First-principles data

As2B5P3 (R3m, no. 160) (uniaxial [0001] strain of +3%, laterally clamped) was studied in AM05, where its computed band gap equals 0.88 eV. A sheet of LiGaSSe was studied in HSE06, where its computed band gap equals 0.00 eV. AsO4P (Pnma, no. 62) (-3% biaxial strain in (100), no Poisson relaxation) was studied in LDA, where its computed band gap equals 4.81 eV. GeHf2 (I4/mcm, no. 140) (biaxial ε∥ = -1%, (001) plane) was studied in PBE, where its computed band gap equals 0.00 eV. When unstrained GeHf2 (I4/mcm) is measured, the band gap is 0 eV (metallic, no gap). Within HSE06@PBE, BaPb3Al2Nb2O12 (I4mm) is found to have a computed band gap of 2.64 eV. Within GW (G0W0@PBE), PtS4Sn (C2/m, no. 12) is found to have a computed band gap of 1.38 eV. Within GW (G0W0@PBE), LiOH (P4/nmm) is found to have a computed band gap of 7.49 eV. ordered MoSe0.5Te1.5 (P3m1, no. 156) was studied in HSE06@PBE, where its computed band gap equals 1.03 eV. HfSSe (P3m1) (+3% biaxial strain in the (0001) plane) was studied in PBE+D3(BJ), where its computed band gap equals 0.75 eV. C2SiTi (R3m, no. 160) (cell parameters taken from ZrSiC2) was studied in PBE, where its computed band gap equals 1.18 eV. Within PBE, In2Ga2SeTe3 (Fmm2) (at 6 GPa) is found to have a computed band gap of 0.00 eV. Within HSE06@PBE, BaGaLiP2 (I-4m2, no. 119) (+2% strain applied along the [001] axis) is found to have a computed band gap of 1.28 eV.